| compound | space group | system | measured | theory | remark | highest-frequency Γ mode without LO–TO splitting [cm^-1] |
|---|---|---|---|---|---|---|
| rhombohedral CdMnO<sub>2</sub> | R-3m, #166 | - | - | MACE-MPA-0 (machine-learned potential) | not the ground state; without LO-TO splitting | 442 |
| WO2 | P63/mmc | - | - | PBE+D3(BJ) | without LO-TO splitting | 712 |
| TaMoCSi | R3m | - | - | PET-MAD-S 1.6 (machine-learned potential) | without LO-TO splitting | 645 |
| trigonal Te | P3121 | +0.75% biaxial strain in the (10-10) plane | unstrained Te (crystalline tellurium, P3121): highest zone-centre phonon 142 cm⁻¹ (Raman scattering) | PET-OMAD-S (machine-learned potential) | without LO-TO splitting | 126 |
| tetragonal YNbO<sub>4</sub> | P-4m2, #115 | - | YNbO4 (M fergusonite (monoclinic), C2/c): highest zone-centre phonon 832 cm⁻¹ (Raman-active modes only, Raman spectroscopy) | SevenNet-0 (machine-learned potential) | without LO-TO splitting | 633 |
| trigonal BaSrHgP<sub>2</sub> | P3m1, #156 | - | - | PET-OMAD-S (machine-learned potential) | without LO-TO splitting | 238 |
| ferroelectric NaNO<sub>2</sub> | - | +1.6% uniaxial strain parallel to [001] | unstrained NaNO2 (ferroelectric, Imm2): highest zone-centre phonon 1320 cm⁻¹ (298 K, A1 internal mode nu1, only TO modes listed) | PBEsol | without LO-TO splitting | 1341 |
| monoclinic GeSiN<sub>2</sub>O | Cm, #8 | - | - | PBEsol | without LO-TO splitting | 979 |
| orthorhombic ordered Na<sub>0.5</sub>Li<sub>0.5</sub>C | Imm2, #44 | - | - | PBE | without LO-TO splitting | 1874 |
| tetragonal TaAl | P4/mmm, #123 | +1% uniaxial strain parallel to [001] | - | PBE | without LO-TO splitting | 285 |
| CrB-type CaSi | - | - | CaSi (Cmcm): highest zone-centre phonon 355.9 cm⁻¹ (film, micro-Raman at room temperature) | SevenNet-0 (machine-learned potential) | without LO-TO splitting | 294 |
| tetragonal KLiTe | P4/nmm, #129 | - | - | PBEsol | without LO-TO splitting | 349 |
| wurtzite BP | P63mc | at 10 GPa | BP (zinc blende, F-43m) at ambient pressure: highest zone-centre phonon 794 cm⁻¹ (300 K, Raman scattering) | PET-MAD-S 1.6 (machine-learned potential) | without LO-TO splitting | 859 |
| YSc3In3N7 | I4mm | - | - | PBE | without LO-TO splitting | 634 |
| InTe | P63/mmc | - | - | PBE+D3(BJ) | without LO-TO splitting | 202 |
| MnFe2CoB2 | Cm | - | - | SevenNet-0 (machine-learned potential) | without LO-TO splitting | 572 |
| monoclinic ordered Sn<sub>0.5</sub>Ge<sub>0.5</sub>O<sub>2</sub> | P2/c, #13 | biaxially strained by -3.6% in the (100) plane | - | r2SCAN | without LO-TO splitting | 826 |
| SnGeSiS6 | P2 | - | - | SevenNet-0 (machine-learned potential) | without LO-TO splitting | 560 |
| hexagonal ordered ZnS<sub>0.5</sub>Se<sub>0.5</sub> | P6<sub>3</sub>mc, #186 | +3% biaxial (0001) strain at constant perpendicular cell length | - | Stillinger-Weber (force field) | without LO-TO splitting | 420 |
| PbRu2NbO6 | P4/mmm | - | - | MACE-MPA-0 (machine-learned potential) | without LO-TO splitting | 858 |
| monoclinic PbCdTe<sub>2</sub>O<sub>6</sub> | Pm, #6 | - | - | MACE-MPA-0 (machine-learned potential) | without LO-TO splitting | 703 |
| CdTiCl6 | - | sheet, +2.4% biaxial strain in its plane | - | PET-OMat-S (machine-learned potential) | without LO-TO splitting | 340 |
| ilmenite LiNbO<sub>3</sub> | - | - | highest zone-centre phonon 738 cm⁻¹ (powder, Raman scattering) | MACE-MPA-0 (machine-learned potential) | without LO-TO splitting | 721 |
| antiperovskite La<sub>3</sub>InN | Pm-3m, #221 | biaxially strained by -1% in the (001) plane | - | MACE-MPA-0 (machine-learned potential) | without LO-TO splitting | 186 |
| RhNiAl2 | P4/mmm | at 4.5 GPa | - | MACE-MPA-0 (machine-learned potential) | without LO-TO splitting | 388 |
| hexagonal SnC | P6<sub>3</sub>mc, #186 | - | - | PET-OMAD-S (machine-learned potential) | without LO-TO splitting | 644 |
| cubic ordered Zn<sub>0.25</sub>Cd<sub>0.75</sub>Te | P-43m, #215 | ε = -3.6% along [110], all other strain components zero | - | PBE | without LO-TO splitting | 201 |
| trigonal HgMg<sub>2</sub>Se<sub>3</sub> | P-3m1, #164 | - | - | PBE | without LO-TO splitting | 288 |
| w-AlN | - | biaxially strained by -2.4% in the (0001) plane | AlN (F-43m): highest zone-centre phonon 646 cm⁻¹ (film, infrared spectroscopic ellipsometry) | AM05 | without LO-TO splitting | 739 |
| trigonal ordered Zr<sub>0.5</sub>Ti<sub>0.5</sub>S<sub>2</sub> | P-3m1, #164 | biaxially strained by +1.2% in the (0001) plane | - | PBE+D3(BJ) | without LO-TO splitting | 358 |
| monoclinic Mg<sub>2</sub>CdZn<sub>3</sub>O<sub>6</sub> | Cm, #8 | -1.5% uniaxial strain parallel to [001] | - | r2SCAN | without LO-TO splitting | 593 |
| monoclinic ordered Sc<sub>0.5</sub>Al<sub>0.5</sub>N | C2/m, #12 | - | - | r2SCAN | without LO-TO splitting | 784 |